Simulation summary

| formula | space group | case | measured | theory | enthalpy of formation [eV per atom] |
|---|---|---|---|---|---|
| Ru2ThB2 | Fddd, no. 70 | - | - | r2SCAN | -0.64 |
| IrMn2 | Cmcm, no. 63 | - | - | r2SCAN | -0.41 |
| AlCo3Tc2 | Cmmm, no. 65 | without spin polarization | - | r2SCAN | 0.01 |
| alpha-Sr2VO4 | I4/mmm | - | - | r2SCAN | -3.04 |
| rock-salt YSb | Fm-3m | - | formation enthalpy = -249.3 kJ/mol (powder, high-temperature direct synthesis calorimetry) | r2SCAN | -1.40 |
| Fe3Co3Ga2 | Pmmm | - | - | OFR2 | -0.15 |
| NiBaGe3 | I4mm, no. 107 | - | - | r2SCAN | -0.45 |
| ordered LiSn0.5Ge0.5S2 | I-42m, no. 121 | - | - | r2SCAN | -0.86 |
| LiGe3SbTe5 | R3m | - | - | HSE06+D3 | -0.25 |
| B1 LaS | - | - | formation enthalpy = -456 kJ/mol (298 K) | r2SCAN+rVV10 | -2.47 |
| NH4CoPO4·6H2O | Pmn21 | - | - | r2SCAN+U+rVV10 | -1.21 |
| YRb3F6 | I4/mmm, no. 139 | - | - | r2SCAN | -3.46 |